Ca2Cu2PAs (P-6m2)
functional: DFT-r2SCAN
cell volume per atom: 19.1 Å3/atom

β-gallium oxide, -2% biaxial strain in the (001) plane
functional: DFT (LDA)
cell volume per atom: 10.1 Å3/atom
measured: unstrained Ga2O3 (C2/m): volume 10.44 Å³/atom (273 K, diffraction)

Sc6P3TeSe2 (C2/m)
functional: r2SCAN+D3(BJ)
cell volume per atom: 20.0 Å3/atom

Mo3N (P-6m2)
functional: PET-MAD-S 1.6 (machine-learned potential)
cell volume per atom: 12.9 Å3/atom

WCo (Pmma), -0.75% biaxial strain in the (001) plane
functional: DFT-HSE06
cell volume per atom: 12.5 Å3/atom

Ga3BP4 (P-4m2), +0.75% biaxial strain in the (001) plane
functional: rSCAN
cell volume per atom: 18.1 Å3/atom

hexagonal lithium iodate
functional: DFT-PBEsol
cell volume per atom: 12.8 Å3/atom
measured: volume 13.44 Å³/atom (diffraction)

Zr2SnS6 (P-3m1)
functional: r2SCAN+rVV10
cell volume per atom: 22.9 Å3/atom

LuRh3B2 (P6/mmm)
functional: DFT-r2SCAN
cell volume per atom: 12.9 Å3/atom

Ga2AlP2As (I-4m2), -2.25% biaxial strain in the (001) plane
functional: r2SCAN+D3(BJ)
cell volume per atom: 20.5 Å3/atom

Nb3CoAl3Ge2 (P-62m)
functional: DFT-PBEsol
cell volume per atom: 14.9 Å3/atom

Ag3In (Pmm2)
functional: DFT-r2SCAN
cell volume per atom: 18.5 Å3/atom
measured: Ag3In (Pm-3m): volume 17.79 Å³/atom (diffraction)

zincblende SiGe, +1% biaxial strain in the (111) plane
functional: Tersoff (force field)
cell volume per atom: 21.6 Å3/atom

SrMnF6 (R-3m)
functional: N12
cell volume per atom: 12.3 Å3/atom

trigonal barium disilicide (P-3m1), +1.5% biaxial strain in the (10-10) plane
functional: SevenNet-0 (machine-learned potential)
cell volume per atom: 25.8 Å3/atom
measured: unstrained BaSi2 (P-3m1): volume 25.20 Å³/atom (diffraction)

silver aluminum sulfide (P3m1)
functional: AM05
cell volume per atom: 17.9 Å3/atom
measured: volume 18.14 Å³/atom (diffraction)

CsBi2F7 (Cmmm), at 7.5 GPa
functional: r2SCAN+D3(BJ)-ATM
cell volume per atom: 17.4 Å3/atom

SrTa2Si2C (P4/mmm)
functional: DFT-r2SCAN
cell volume per atom: 17.8 Å3/atom

BAl3P3Sb (P3m1)
functional: MACE-MPA-0 (machine-learned potential)
cell volume per atom: 20.3 Å3/atom

CaAg2InS4 (I-42m)
functional: BEEF-vdW
cell volume per atom: 23.1 Å3/atom

MgB2SiN4 (I-42m)
functional: DFT (LDA)
cell volume per atom: 7.9 Å3/atom

Ta3Sn2PbSe6 (P-62m)
functional: r2SCAN+SOC
cell volume per atom: 24.1 Å3/atom

Cr2CP2 (R-3m)
functional: r2SCAN+D3(BJ)
cell volume per atom: 10.8 Å3/atom

SnGe3 (Cmcm)
functional: GFN1-xTB (tight binding)
cell volume per atom: 26.1 Å3/atom